Simulation summary

Calculations on tetragonal BaSrCa₂P₂O (I4mm, tetragonal) (-0.5% strain applied along the [001] axis) with DFT-HSE06 yield a calculated band gap of 1.48 eV.

With DFT-r2SCAN, we obtain for tetragonal Y₂SiMoO₈ (I-4, tetragonal) (at the lattice parameters of Y₂GeMoO₈) (remark: without LO-TO splitting) a highest Γ-point phonon frequency of 882 1/cm.

Calculations on AgBO2 (C2/m) with rev-vdW-DF2 yield a harmonic average of the effective mass of holes over crystal directions of 1.969 m₀.

With DFT-r2SCAN, we obtain for hexagonal LaCoZn (P-6m2, hexagonal) (at the lattice parameters of LaIrZn) (remark: doubtful: the cells may be in different spin or electronic states, so their differences needn't come from the stated change) a total magnetic moment per atom of 0.35 μB per atom.

With DFT-PBEsol, we obtain for orthorhombic ZnSiSbAs (I2₁2₁2₁, orthorhombic) a longitudinal wave velocity of the polycrystalline aggregate of 4.754 km s⁻¹, a speed of sound (shear waves, polycrystal) of 2.708 km s⁻¹ and a Debye temperature derived from elastic moduli of 310.3 K.

With DFT-HSE06, we obtain for trigonal ZrGe₅O₃ (P31m, trigonal) a calculated band gap of 0.00 eV.

Calculations on tetragonal Pd₂PtCu (P4/mmm, tetragonal) with SevenNet-0 (machine-learned potential) yield a C44 of 83.90 GPa, a polycrystalline Poisson's ratio ν (Hill average) of 0.382, a longitudinal wave velocity of the polycrystalline aggregate of 4.471 km s⁻¹, a speed of sound (shear waves, polycrystal) of 1.952 km s⁻¹ and a Debye temperature derived from elastic moduli of 268.7 K.

With DFT-r2SCAN, we obtain for rhombohedral BaB₂ZrO₆ (R-3, rhombohedral) a calculated band gap of 4.88 eV.

Calculations on tetragonal Li₂Na₂SeTe (P4mm, tetragonal) with DFT-HSE06 yield a calculated minimum direct band gap of 2.354 eV.

With DFT-PBEsol, we obtain for orthorhombic Nb₃Ru (Immm, orthorhombic) a ρ(300 K) of 9.7 μΩ cm.

Calculations on tetragonal MoNb₂Si₂ (P4/mbm, tetragonal) with DFT-PBEsol yield a C33 of 307.1 GPa, a C44 of 154.2 GPa, a polycrystalline Poisson's ratio ν (Hill average) of 0.254, a longitudinal wave velocity of the polycrystalline aggregate of 7.239 km s⁻¹, a speed of sound (shear waves, polycrystal) of 4.155 km s⁻¹ and a Debye temperature derived from elastic moduli of 556.1 K.

With DFT (LDA), we obtain for orthorhombic CaHAs (Pnma, orthorhombic) a formation energy per atom of -0.79 eV per atom.

Calculations on cubic AgIn₂ (Fm-3m, cubic) with DFT-PBEsol yield a formation energy per atom of -0.03 eV per atom.

Calculations on rhombohedral EuIrCuZn (R3m, rhombohedral) with v2-sregTM yield a D(E) averaged from about 0.2 eV below to about 0.2 eV above E_F of 1.932 states/eV per atom, an average electron speed at the Fermi level of 1.078 10⁵ m/s, a spin polarisation in the vicinity of the Fermi level of 79.00 % and a maximum local spin moment of 6.420 μB.

Calculations on Mg3CdO2S2 (C2) with SevenNet-l3i5+D3(BJ) (machine-learned potential) yield a V/N of 17.1 Å³ per atom.

Calculations on tetragonal Ca₂ZnAuN (P4/mmm, tetragonal) with DFT-r2SCAN yield a ρ_0 × λ (∥ c) of 10.13 10⁻¹⁶ Ω m².

With DFT-r2SCAN, we obtain for tetragonal Ni₂PtMn (P4/mmm, tetragonal) a total magnetic moment per atom of 1.37 μB per atom.

Calculations on trigonal Ca₂MgO₃ (P-3m1, trigonal) with N12 yield a calculated band gap of 4.03 eV.

With DFT-PBEsol, we obtain for rhombohedral Mg₂Hg₂Se₃Te (R3m, rhombohedral) (remark: without LO-TO splitting) a highest Γ-point phonon frequency of 302 1/cm.

Calculations on tetragonal NbAuAl (I4mm, tetragonal) with DFT (LDA) yield a D(E) averaged from about 0.2 eV below to about 0.2 eV above E_F of 0.579 states/eV per atom and an average electron speed at the Fermi level of 3.791 10⁵ m/s.

Calculations on orthorhombic ordered SnS₀.₂₅Se₀.₇₅ (Pmmm, orthorhombic) (at the lattice parameters of Pb₄SSe₃) with PET-MAD-S 1.6 (machine-learned potential) (remark: without LO-TO splitting) yield a highest Γ-point phonon frequency of 148 1/cm.

Calculations on TaMo2 (Cmcm) with DFT-r2SCAN yield a ρ(300 K) of 5.6 μΩ cm.

Calculations on B2 RhAl (Pm-3m) (-2% biaxial strain in the (110) plane) with r²SCAN+rVV10 yield a calculated band gap of 0.00 eV.

Calculations on monoclinic K₃NaS₄O₁₀ (Pm, monoclinic) with SG4 yield an orientationally averaged electronic relative permittivity ε_r,∞ of 2.525 and an isotropically averaged refractive index n(λ → ∞) of 1.589.

Calculations on tetragonal cadmium aluminum sulfide (P-42m, tetragonal) with DFT (LDA) yield a V/N of 21.2 Å³ per atom. Measurements on CdAl2S4 (I-4) find a volume of 22.82 Å³/atom (diffraction).

With DFT-PBEsol, we obtain for FeGa2Te4 (P-42m) (-1.2% uniaxial strain along [001]) (remark: not the ground state) a V/N of 29.0 Å³ per atom.

Calculations on CsNaMg2As2 (P4mm) with DFT-PBEsol yield a V/N of 28.3 Å³ per atom.

With DFT-HSE06, we obtain for tetragonal zircon bismuth orthovanadate a V/N of 14.3 Å³ per atom. When it is measured, the volume is 14.63 Å³/atom (diffraction).

With HISS, we obtain for Hg3ZnS3Te (R3m) a calculated minimum direct band gap of 1.084 eV and a harmonic average of the effective mass of holes over crystal directions of 0.240 m₀.

With DFT-PBEsol, we obtain for monoclinic In₂Ga₂AsSb₂P (Pm, monoclinic) a B_0 of 55 GPa.

With PET-OMAD-S (machine-learned potential), we obtain for tetragonal Ga₄SnSb₂S (I-42m, tetragonal) a B_0 of 48 GPa.

With DFT-HSE06, we obtain for orthorhombic Sb₃Al₂P₃As₂ (Imm2, orthorhombic) a formation energy per atom of 0.03 eV per atom.